Compound & Symmetry & Case & Functional & Volume [Å³/atom] & lab value \\
\hline
tetragonal Al$_2$O$_3$ & P$\bar{4}$m2 & - & rigid-ion Morse (force field) & 10.3 & Al2O3 (R-3c): volume = 8.47 Å³/atom (diffraction) \\
tetragonal TiHf$_2$CN$_2$ & I4mm & -1% equibiaxial strain in (001) & MACE-MPA-0 (machine-learned potential) & 11.1 & - \\
monoclinic Zn$_3$MgO$_4$ & Cc & - & DFT (LDA) & 11.4 & - \\
hexagonal TaSi$_2$ & - & - & PET-OMAD-S (machine-learned potential) & 14.3 & volume = 14.47 Å³/atom (diffraction) \\
B20 CoSi & - & - & DFT-PBE & 10.9 & - \\
orthorhombic Sn$_2$Ag$_5$Zr & Pmm2 & - & vdW-DF-C09 & 19.0 & - \\
sinoite (Si$_2$N$_2$O) & - & +3% equibiaxial strain in (001) & SevenNet-l3i5+D3(BJ) (machine-learned potential) & 12.5 & unstrained Si2N2O (Cmc21): volume = 11.76 Å³/atom (diffraction) \\
trigonal ZnSn$_2$SeTe$_2$ & P3m1 & - & DFT-PBE & 30.7 & - \\
hexagonal SnInCdAu$_2$ & P$\bar{6}$m2 & - & PBE+D3(BJ) & 22.9 & - \\
hexagonal CuTi & P$\bar{6}$m2 & - & revPBE & 15.0 & CuTi (P4/mmm): volume = 14.08 Å³/atom (diffraction) \\
tetragonal GaAlCu$_2$S$_4$ & I$\bar{4}$ & - & DFT-PBEsol & 18.4 & - \\
cubic SnLiMg & F$\bar{4}$3m & uniaxial strain ∥ [111]: +2% & DFT (LDA) & 21.2 & - \\
orthorhombic Mg$_3$CdS$_2$Se$_2$ & Cmm2 & - & DFT-PBE & 25.9 & - \\
tetragonal GeSiO$_4$ & I$\bar{4}$m2 & - & DFT-r2SCAN & 9.5 & - \\
monoclinic ZnHg$_2$Te$_3$ & C2 & +1% equibiaxial strain in (100) & DFT-PBEsol & 28.8 & - \\
TiMn2 & P63/mmc & -1.2% biaxial strain in the (0001) plane & DFT-PBE & 12.5 & unstrained TiMn2 (P63/mmc): volume = 13.38 Å³/atom (diffraction) \\
rhombohedral V$_4$Ca$_3$NaO$_{12}$ & R$\bar{3}$ & - & PBE+U & 11.2 & - \\
cubic AlTi$_2$O$_4$ & Fd$\bar{3}$m & at 6 GPa & PET-OMat-S (machine-learned potential) & 10.1 & - \\
orthorhombic Sn$_4$CuAg$_{11}$ & Pmm2 & +2.4% equibiaxial strain in (001) & PET-MAD-S 1.6 (machine-learned potential) & 18.8 & - \\
Fe2SeTe & P-6m2 & - & DFT-PBE & 17.5 & - \\
monoclinic TiSiO$_4$ & P2$_1$/c & - & SevenNet-l3i5 (machine-learned potential) & 9.3 & - \\
RuCu & C2/m & - & DFT-PBE & 13.0 & - \\
tetragonal SnHgPb$_3$S$_5$ & I4mm & at 2 GPa & CHGNet 0.3.0 (machine-learned potential) & 24.6 & - \\
cubic perovskite MgRbF$_3$ & Pm$\bar{3}$m & - & PET-OMAD-S (machine-learned potential) & 13.4 & - \\
CdI2 & R-3m & - & optB88-vdW & 36.7 & CdI2 (P3m1): volume = 35.47 Å³/atom (diffraction) \\
Na2FeO4 & Cmcm & -2.4% biaxial strain in the (001) plane & DFT-PBE & 13.8 & - \\
In2GeSiO7 & Cm & +0.75% biaxial strain in the (100) plane & DFT-r2SCAN & 12.5 & - \\
monoclinic AlGa$_3$In$_2$N$_6$ & Cm & -1.5% equibiaxial strain in (001) & DFT-PBEsol & 12.3 & - \\
cubic SnTiSrBaO$_6$ & F$\bar{4}$3m & - & MACE-MPA-0 (machine-learned potential) & 13.4 & - \\
tetragonal HfGeN$_2$ & P4/mmm & - & RPBE & 12.2 & - \\
SnReS4 & P3m1 & - & rev-vdW-DF2 & 20.5 & - \\
α-cristobalite SiO2 & P41212 & - & DFT-PBEsol & 14.8 & volume = 14.27 Å³/atom (diffraction) \\